CuZnSi2O6 (R3)
functional: SevenNet-l3i5 (machine-learned potential)
volume per atom: 9.2 Å³/atom

InGaAl2N4 (P-6m2), under 6 GPa pressure
functional: PBE+D3(BJ)-ATM
mh* (harmonic average over directions): 0.604 m0

In2AsSb (P-4m2)
functional: PBE
remark: doubtful: the k-mesh, or the interpolation on it, may be too coarse
longitudinal sound velocity vl (polycrystalline): 3.572 km s⁻¹
isotropic aggregate VS: 1.922 km s⁻¹
Debye temperature from elastic constants: 198.8 K

HfTaMoC3 (P3m1), +4.5% shear strain between [1-100] and [11-20]
functional: r²SCAN
average DOS within approximately ±0.2 eV of the Fermi level: 0.379 states/eV per atom
E_strain: 14.42 meV/atom
shear component of the stress tensor: 9.020 GPa

CrCl3, 2D sheet, under an in-plane biaxial strain of +2%
functional: PBEsol
ionisation energy: 6.52 eV

Hf2ZrTiO8 (Pmm2)
functional: rSCAN
remark: doubtful
mh* (harmonic average over directions): 1.262 m0

MnFeTi4O8 (F-43m)
functional: PBEsol
average DOS within approximately ±0.4 eV of the Fermi level: 0.631 states/eV per atom
near-EF spin polarization: -39.12 %
largest on-site spin moment: 4.165 Bohr magnetons

CuAu-ordered CuInTe2 (P-4m2)
functional: LDA
E_f: -0.23 eV atom⁻¹
experiment: CuInTe2 (I-42d): formation enthalpy -107.1 kJ/mol

BaTaIr6Si4 (P6/mmm)
functional: PBEsol
theoretical density: 13.58 g cm⁻³
mean nearest-neighbor separation: 2.533 Å
lattice parameter a: 5.497 Å
lattice parameter c: 7.404 Å
average Ta-site bond length (20 nearest neighbors): 3.286 Å

cubic diamond (C)
functional: non-SCC DFTB (tight binding)
arithmetic mean of the Voigt and Reuss shear moduli: 548.1 GPa
isotropic Young's modulus in the Voigt–Reuss–Hill (VRH) scheme: 1194 GPa
energy difference ΔE with respect to the R-3 phase: -924.5 meV/atom
ν_VRH: 0.089
empirical Vickers hardness estimate: 82.76 GPa
experiment: shear modulus 530.6 GPa (diamond, 300 K), Young's modulus 1000 GPa (diamond, 298 K), Poisson's ratio 0.069 (diamond, polycrystal, CVD), Vickers hardness 100 GPa (diamond, microhardness)

Fe2CoNi (P4mm), +1.5% uniaxial strain along [110]
functional: PET-OMat-S (machine-learned potential)
volume per atom: 11.5 Å³/atom

Ni2GeSi (Pmn2_1)
functional: LDA
average DOS within approximately ±0.2 eV of the Fermi level: 0.247 states/eV per atom

Si2SSe3 (C2)
functional: PBEsol
effective mass of electrons: 0.49 m0

ZrB2 (P6/mmm), lattice parameters set to TaB2 values
functional: PET-OMat-S (machine-learned potential)
remark: without LO-TO splitting
highest Γ-point phonon frequency: 829 1/cm

HfSiO4 (Cmmm), +1.2% equibiaxial strain in (001)
functional: GW (G0W0@PBE)
calculated bandgap: 3.59 eV
experiment: unstrained HfSiO4 (amorphous): band gap 6.0 eV

CrNbTe4 (P2/m)
functional: MACE-MPA-0 (machine-learned potential)
remark: doubtful: it includes the strain energy of another functional's geometry
E_f: -0.29 eV atom⁻¹

InAlSe3 (P63/mmc)
functional: PET-OMat-S (machine-learned potential)
K0: 60 GPa

GeSi3O8 (Cmmm), +1.6% biaxial strain in (001), no Poisson relaxation
functional: rigid-ion Morse (force field)
E_strain: 7.679 meV/atom
average in-plane stress (tensile positive): 8.418 GPa

SbVC2, 2D sheet
functional: optB88-vdW
calculated bandgap: 0.61 eV

Li3Hg (Pm-3m)
functional: MACE-MPA-0 (machine-learned potential)
volume per atom: 17.7 Å³/atom
experiment: Li3Hg (Fm-3m): volume 17.65 Å³/atom (diffraction)

HfZr2TiO8 (P2)
functional: PET-OMAD-S (machine-learned potential)
volume per atom: 13.4 Å³/atom

L12 Ni3Ge
functional: MACE-MPA-0 (machine-learned potential)
longitudinal sound velocity vl (polycrystalline): 5.771 km s⁻¹
isotropic aggregate VS: 3.050 km s⁻¹
Debye temperature from elastic constants: 450.6 K

AgGa (R-3m)
functional: PBE
E_f: -0.01 eV atom⁻¹

Pb2PtMoCl12 (C2/m)
functional: PBE
E_f: -0.87 eV atom⁻¹

Ba2OsCdC6 (Fm-3m)
functional: MACE-MPA-0 (machine-learned potential)
elastic stiffness coefficient c11: 84.80 GPa
elastic stiffness coefficient c12: 53.28 GPa
elastic stiffness coefficient c44: -15.06 GPa

ScInN2 (P4/mmm)
functional: HSE06
calculated bandgap: 1.03 eV

Fe3Co4Ni2Si3 (P-3m1), +2% equibiaxial strain in (0001)
functional: r²SCAN+rVV10
magnetic moment: 1.32 μ_B/atom

Ga2SeS (R3m)
functional: LDA
E_f: -0.66 eV atom⁻¹

PbTiO3 (P4mm), +1.2% equibiaxial strain in (001)
functional: PBEsol
E_strain: 1.835 meV/atom
average in-plane stress (tensile positive): 1.994 GPa

MgIn3 (Pm-3m)
functional: SCAN
remark: doubtful: it includes the strain energy of another functional's geometry
E_f: -0.12 eV atom⁻¹

Ca2CuAsO4 (P4/mmm)
functional: PBE
lowest zone-center optical phonon frequency (negative if imaginary): -236.4 1/cm

HfZr3O8 (Cmmm)
functional: GLLB-SC
mh* (harmonic average over directions): 3.491 m0